Calculated properties

rhombohedral Ti3Ge2C2 (No. 166); r²SCAN; volume 13.1 Å3/atom
tetragonal Ta3Ru8Al5 (No. 139); r²SCAN; volume 14.2 Å3/atom
Ta8CoPt7Ga8 (F-43m); r²SCAN; volume 17.8 Å3/atom
tetragonal Ir2ReO6 (No. 136); r²SCAN; volume 10.8 Å3/atom
tetragonal TaW4Pb (No. 129); r²SCAN; volume 18.6 Å3/atom
trigonal Co2Si5 (No. 164); r²SCAN; volume 13.4 Å3/atom
orthorhombic trititanium tetranitride (No. 65); r²SCAN; volume 10.5 Å3/atom
Ni6Sc2O9 (P-31m); HSE; volume 10.0 Å3/atom
tetragonal Fe4Ga (No. 87); r²SCAN; volume 12.2 Å3/atom
NdB3C3 (R-3c); r²SCAN; volume 12.2 Å3/atom
Ca7Nb2O12 (R32); MS2; volume 13.5 Å3/atom
SrCu2Si2 (I4/mmm); GGA-PBEsol; volume 16.8 Å3/atom [experimental value: volume 17.64 Å³/atom (diffraction)]
LiLa2I3 (I4/mmm); r2SCAN+rVV10; volume 31.8 Å3/atom
rhombohedral NiMn2TiO6 (No. 146); r2SCAN+U; volume 10.0 Å3/atom
monoclinic Pd5CuAu3In (No. 12); r²SCAN; volume 15.8 Å3/atom
TlGd2CuO4 (P-3m1); r2SCAN+U+rVV10; volume 16.5 Å3/atom